formula & symmetry & case & functional & remark & result & measured \\
\hline
chalcopyrite CdSiP$_{2}$ & - & - & BLYP & - & longitudinal velocity of sound 5.60 km/s; transverse sound velocity v$_{t}$ 3.25 km/s; θ$_{D}$ 376 K & Debye temperature = 282 K (chalcopyrite) \\
tetragonal spinel Mn$_{3}$O$_{4}$ & - & on the r2SCAN+U structure & B3LYP & - & theoretical minimum vertical gap between the valence and conduction bands 3.06 eV & - \\
Pd(IO$_{3}$)$_{2}$ & Pbca & - & PBEsol & - & formation enthalpy -0.34 eV per atom & - \\
trirutile ZnSb$_{2}$O$_{6}$ & - & on the r2SCAN structure & mTASK & - & theoretical minimum vertical gap between the valence and conduction bands 2.40 eV & band gap = 3.38 eV (tri-rutile, single crystal, optical absorption) \\
Nd3Ni13B2 & P6/mmm & - & r2SCAN+D4 & in its own antiferromagnetic order; 4f moments left out & total magnetic moment per atom 0.00 Bohr magnetons per atom & Nd3Ni13B2 (phase not stated): saturation moment per atom = 0.381 μB (4.2 K, at 9 T) \\
aluminate sodalite Ca$_{4}$Al$_{6}$WO$_{16}$ & I$\bar{4}$3m & - & PBEsol & - & isotropic shear modulus 33.4 GPa; orientation-averaged Young's modulus 88.7 GPa; orientation-averaged Poisson's ratio 0.327; elastic tensor component C$_{11}$ 108 GPa; elastic tensor component C$_{12}$ 73.9 GPa; elastic tensor component C$_{13}$ 73.9 GPa & - \\
rutile SnO$_{2}$ & P4$_{2}$/mnm & - & SCAN & without LO-TO splitting & highest-frequency Γ mode without LO–TO splitting 767 1/cm & highest zone-centre phonon = 779.2 cm⁻¹ (rutile, powder, Raman) \\
zinc blende ZnSe & F$\bar{4}$3m & - & PBE0 & - & a-axis length 5.697 Å & a = 5.668 Å (300 K) \\
Na7Co2O6 & C2/c & - & PBEsol & - & a-axis length 14.738 Å; length of lattice vector b 5.714 Å; lattice parameter c 10.445 Å; unit cell parameter beta 105.29 deg & - \\
cubic Laves phase LaAl$_{2}$ & - & - & revPBE+D3 & - & formation enthalpy -0.50 eV per atom & formation enthalpy = -36 kcal/mol (298 K) \\
PrNi$_{5}$ & P6/mmm & - & optB86b-vdW & 4f moments left out & local spin moment on Ni 0.36 μ_B & - \\
delafossite AgInO2 & R-3m & on the r2SCAN structure & r2SCANh & - & theoretical E$_{gap}$ 1.46 eV & band gap = 1.9 eV (α, delafossite) \\
PrPt$_{2}$ & Fd$\bar{3}$m & - & BEEF-vdW & - & formation enthalpy -1.01 eV per atom & - \\
beta-Bi$_{2}$Mo$_{2}$O$_{9}$ & - & - & BLYP & - & atomic volume 16.3 Å³ per atom & volume = 14.81 Å³/atom (diffraction) \\
cubic BaZrO$_{3}$ & Pm$\bar{3}$m & - & B3LYP & - & theoretical E$_{gap}$ 5.02 eV & band gap = 5.0 eV (perovskite, powder, optical spectroscopy) \\
orthorhombic GdMnO$_{3}$ & - & - & optB86b-vdW & - & atomic volume 11.4 Å³ per atom & volume = 11.59 Å³/atom (diffraction) \\
In$_{2}$BP$_{3}$O$_{12}$ & P6$_{3}$/m & - & revPBE+D3 & - & theoretical E$_{gap}$ 4.04 eV & - \\
Heusler Co$_{2}$MnSi & Fm$\bar{3}$m & - & OFR2 & - & total magnetic moment per atom 1.25 Bohr magnetons per atom & saturation moment per atom = 1.25 μB (Heusler L2_1, low temperature magnetometry) \\
rhombohedral Bi$_{2}$Te$_{3}$ & - & - & MACE-MPA-0 (a learned potential that was trained on PBE), at its own relaxed structure and not DFT's & - & atomic volume 36.2 Å³ per atom & volume = 33.95 Å³/atom (diffraction) \\
CsCdInTe$_{3}$ & C2/c & - & HSEsol & - & theoretical E$_{gap}$ 2.07 eV & band gap = 1.78 eV (direct) \\
zinc blende HgSe & - & - & PBE0 & - & a-axis length 6.174 Å & a = 6.085 Å (zincblende, 293 K) \\
PdSe & P4$_{2}$/mbc & - & r2SCAN & - & formation enthalpy -0.39 eV per atom & - \\
KB$_{3}$O$_{5}$ & P2$_{1}$/c & - & HSE06 & - & a-axis length 9.381 Å; lattice parameter c 21.216 Å; unit cell parameter beta 94.03 deg & - \\
In$_{4}$Se$_{3}$ & Pnnm & - & AM05 & - & atomic volume 27.5 Å³ per atom & - \\